ZnLa2O2 [I4/mmm] by r2SCAN meta-GGA → electrical resistivity at 300 K 65.2 μΩ·cm
V4SrO9 [P4/n] by Boltzmann equation in r2SCAN+U (remark: without scattering by spins) → ratio of κ_ph along the most conductive direction to that along the least conductive (600 K, Boltzmann equation, r²SCAN+U) 2.42, κ_lat along the lowest-conductivity axis (T = 600 K, BTE, r²SCAN+U) 1.86 W m⁻¹ K⁻¹, average lattice thermal conductivity at 600 K (r2SCAN+U) 3.63 W m⁻¹ K⁻¹
VTi2O5 [C2/c] by r2SCAN+U, from the elastic constants → polycrystalline longitudinal sound velocity 8.30 km s⁻¹, S-wave velocity V_S of the polycrystalline aggregate 4.41 km s⁻¹, elastic Debye temperature 665 K
double perovskite IrCoLa2O6 by r2SCAN, with independent particles → k (film, λ = 193 nm) 0.94, real part of the film's complex refractive index at 193 nm 2.45, thickness needed to block 193 nm light to OD 3 110 nm
trivanadium heptoxide [I4/mmm] by r2SCAN meta-GGA → average volume per atom 11.6 Å³/atom
tantalum pentoxide [C2] by r2SCAN meta-GGA → electronic part of the relative permittivity at the r²SCAN level 5.49; vs measured: Ta2O5 (phase not stated): electronic permittivity 4.84 (from refractive index squared)
(001) BiSrSe2F surface [P4/nmm] by r2SCAN+rVV10 → surface energy per unit area 0.28 J/m2
Sc4C2S [Cmcm] by r2SCAN meta-GGA → shear modulus G 81 GPa, elastic modulus 199 GPa
(131) YSiH surface [Cmcm] by r2SCAN meta-GGA → surface energy per unit area 1.12 J/m2
tarbuttite (zinc hydroxyphosphate) by r2SCAN meta-GGA → electronic part of the relative permittivity at the r²SCAN level 2.91
Ruddlesden-Popper Sr2TiO4 [I4/mmm] by vdW-DF3-opt2 → formation energy -3.31 eV/atom; vs measured: formation enthalpy -2288 kJ/mol (298 K, Kubaschewski's thermochemical tables)
β-strontium orthosilicate by r2SCAN meta-GGA → a-axis lattice thermal conductivity at 300 K (r2SCAN, phonon BTE) 1.63 W m⁻¹ K⁻¹, b-axis κ_l at T = 300 K obtained by solving the BTE with the r²SCAN functional 2.28 W m⁻¹ K⁻¹, lattice thermal conductivity κ_L in the c direction at 300 K from the phonon BTE with the r2SCAN functional 1.58 W m⁻¹ K⁻¹, phonon mean-free-path at a normalised accumulated thermal conductivity of 0.5 at 300 K (Peierls–Boltzmann equation, r²SCAN) 13.8 nm, isotope-pure κ_ph at T = 300 K, averaged over directions (BTE, r2SCAN) 1.81 W m⁻¹ K⁻¹, τ_4ph⁻¹/τ_tot⁻¹ for heat-carrying modes (r2SCAN-BTE, T = 300 K) 13.4 %